At the r2SCAN+rVV10//rev-vdW-DF2 level, a (201)-oriented orthorhombic IrSi surface (space group Pnma) (outer planes as cut: Ir/Si/Si/Ir at depths of 0.0/0.4/0.7/1.1 Å, axes: 5.6 × 3.3 × 6.3 Å) (remark: not checked against measurements) shows an electron work function of 4.9 eV. Experimentally, IrSi (Pnma) has a work function of 5.08 eV (photoemission in UHV).
According to LAK, a vacancy on an O site in a stack of amorphous Al2O3 with TiN(001) electrodes on both sides (in amorphous Al2O3, 7.1 Å from the outermost electrode layer at interface 1, site with 3 Al nearest neighbours, areal density 8.6×10¹³ cm⁻²) (remark: one site in one model; includes a wider rearrangement of the stack; not checked against measurements) has a formation energy at the metal gate Fermi level, chemical potential from O2 molecules of 5.31 eV, an E_scav of this O onto an interior N site of the electrode, that N pushed towards or into the interface (negative = favourable) of 5.88 eV, a scavenging energy for moving this site's O into an existing N vacancy in the electrode (negative = favourable) of 0.82 eV and a segregation energy of this site's O to the nearer interface (negative = segregation favored) of 0.15 eV.
At the rev-vdW-DF2 level, the reaction Ir(acac)3* → Ir(CH3C(O)CC(CH3)O)(acac)2* + H* on Ir(211) (acac: acetylacetonate) (remark: this method missed its lab check) shows an Ea from the adsorbed reactant of 0.65 eV and an apparent activation barrier, referenced to the gas-phase reactant of -2.57 eV.
According to r2SCAN, a defect pair of the O self-interstitial and the O self-interstitial in monoclinic HfO2 (charge -2, C1 symmetry, atom: the other of the defect's two O, with 1 O and 4 Hf as neighbours) has an on-site force constant along the stiffest axis (all other atoms fixed) of 31.2 eV/Å², a second-largest eigenvalue of the single-atom Hessian (all other atoms frozen) of 20.8 eV/Å² and a self-force constant along the softest principal axis with the rest of the lattice frozen of 8.18 eV/Å².
According to r2SCAN-D4//ωB97X-D3(BJ), the gas-phase dissociation Te(NH2)(NEtMe) → Te(NEtMe) + NH2 (remark: not checked against measurements) has a bond dissociation energy (BDE) at 0 K of 1.99 eV.
According to r2SCAN, an O atom (bonded to 1 In and 3 Zn; 3.23 Å from the defect) at an O vacancy (charge 0; the missing O was bonded to 3 In and 1 Zn; nearest metals Zn at 1.6 Å, In at 1.9 Å, In at 2.5 Å, In at 2.9 Å and In at 3.1 Å) in amorphous 3:1:2 indium-gallium-zinc oxide (remark: not checked against measurements; a learned potential made the glass; it may ionize in a larger cell; with the core hole its sign may differ) has an O 1s XPS binding energy shift (initial-state approximation) referenced to the mean of all O sites in the defect-free film of 0.05 eV and an initial-state O 1s core-level binding energy shift relative to the same atom in the defect-free structure of -0.18 eV.
At the binary-encounter-Bethe (BEB) theory on Hartree-Fock orbitals with an ωB97M-V threshold level, gaseous VOCl (name: chlorooxovanadium) (remark: not checked against measurements; Hartree-Fock's electronic state may differ from DFT's) shows a rate coefficient for ionization by electron impact (Maxwell–Boltzmann distribution, k_BT_e = 2 eV) of 1.6e-16 m³/s, a rate coefficient for ionization by electron impact (Maxwell–Boltzmann distribution, k_BT_e = 3 eV) of 1.4e-15 m³/s, a rate coefficient for ionization by electron impact (Maxwell–Boltzmann distribution, k_BT_e = 5 eV) of 9.9e-15 m³/s and a rate coefficient for ionization by electron impact (Maxwell–Boltzmann distribution, k_BT_e = 10 eV) of 5.2e-14 m³/s.
At the r2SCAN level, an O atom (of a hydroxyl; neighbours Ga at 1.92 Å (which has 4 O), Zn at 2.04 Å (4 O), In at 2.47 Å (6 O); H at 1.002 Å; 1.0 Å from the defect) at interstitial H (charge +1; as a hydroxyl; nearest metals Zn at 2.2 Å, Ga at 2.4 Å, In at 2.5 Å, In at 2.8 Å and In at 2.9 Å) in amorphous 5:1:3 indium-gallium-zinc oxide (remark: not checked against measurements; a learned potential made the glass; without the cell's charged background, about 0.2 eV higher per unit of positive charge; with the core hole its sign may differ) shows an O 1s XPS binding energy shift (initial-state approximation) referenced to the mean of all O sites in the defect-free film of 0.71 eV and an initial-state O 1s core-level binding energy shift relative to the same atom in the defect-free structure of 1.35 eV.
According to r2SCAN+rVV10, a gain peak (mostly the antisymmetric deformation of CH3 bonded to N; the higher in wavenumber of 2 such) in the infrared difference spectrum (after less before, reacting groups only, field normal to the surface, 20 cm-1 line width) of the step N-H* + Hf(NMe2)4 → N-Hf(NMe2)3* + HNMe2 on AlN(10-10) surface with each top-layer Al capped by one NH2 and each top-layer N by one H (computational cell 0.9 nm² in area) (remark: not checked against measurements; noisy force constants; the product may have lower forms) has an IR intensity gained per cell (single-line equivalent at equal height) of 6.2 km/mol.
At the ωB97M-V//ωB97X-D3(BJ) level, the gas-phase dissociative electron attachment e⁻ + AlMe(SiMe3) → AlMe + SiMe3⁻ (remark: not checked against measurements) shows a thermochemical threshold at 0 K of 0.37 eV.
At the r2SCAN+rVV10//rev-vdW-DF2 level, Co(tmeda)Cl2 adsorbed on Co(0001) (tmeda: tetramethylethylenediamine) (remark: the same calculation in rev-vdW-DF2 missed its lab check; a bond is so stretched that an adsorbate may be little more than its pieces; some starts fell apart, so it may be short-lived) shows an Ead (negative = bound) of -3.31 eV and a ΔEf (vs. Co(s), CH4(g), NH3(g), HCl(g), H2(g)) of 1.70 eV.
According to rev-vdW-DF2, the reaction Ti(N(CH3)2)2(NH2)(Cp)* → Ti(N(CH3)2)(NH2)(Cp)* + N(CH3)2* on N/Ti-terminated TiN(100) (remark: the barrier may be too low, as DFT didn't follow the whole path) has a titanium-nitrogen distance in the activated complex (bond being broken) of 2.87 Å, an abs(ν_imag) at the TS, rigid slab of 71 cm-1, a net Bader charge of the adsorbate at the transition state of -0.63 e and an E_ZPE(TS) − E_ZPE(IS) of 0.01 eV.